1. orthorhombic Rb2O (rubidium oxide) (space group Pnma, #62): an optimally tuned hybrid (PBE-based) optimally tuned αSR 22.3 %, spread of the Wannier function used for tuning 1.77 Å²
2. YRhC2 (space group Amm2): r2SCAN total magnetic moment per atom 0.0 μB/atom
3. rhombohedral Lu2(CN2)3 (lutetium carbodiimide) (space group R32, #155): r2SCAN static k value 8
4. CsCl-type LaTl (space group Pm-3m): r2SCAN total magnetic moment per atom 0.0 μB/atom
5. tetragonal V2O5 (vanadium pentoxide) (space group P4/n, #85): PBE0 calculated minimum direct band gap 3.17 eV, ρ_calc 3.10 g/cm3 [lab value: V2O5 (Pmmn): smallest direct gap = 2.3 eV (powder, diffuse reflectance); V2O5 (orthorhombic, Pmmn): density = 3.35 g/cm³ (theoretical density)]
6. tetragonal CsBa2I4Cl (space group I4/mcm, #140): HSE06 calculated Eg 4.5 eV
7. hexagonal Zr5IrBi3 (space group P63/mcm, #193): a learned potential, at 300 K with vibrations, on a structure that the potential relaxed and DFT didn't MLIP atomic volume at 300 K with phonon contributions 22.01 Å^3/atom
8. half-Heusler ZrIrAs: r2SCAN+rVV10 volume per atom 19 Å^3/atom
9. monoclinic KH4ClF4 (space group P2, #3): HSE06 calculated minimum direct band gap 7.44 eV
10. monoclinic RbN3 (rubidium azide) (space group C2/m, #12): r2SCAN+rVV10 volume per atom 18 Å^3/atom
11. Ac2BeO4 (space group P21/c): r2SCAN ρ_calc 9.10 g/cm3, atomisation energy per atom 6.59 eV per atom
12. YAl3C3 (space group P63/mmc): at 0 K, the Pockels tensor largest linear electro-optic coefficient at constant strain 0.00 pm/V, maximum ratio of clamped n³r to the dielectric constant in the field direction 0.00 pm/V, clamped Pockels figure of merit n³r maximised over direction 0.0 pm/V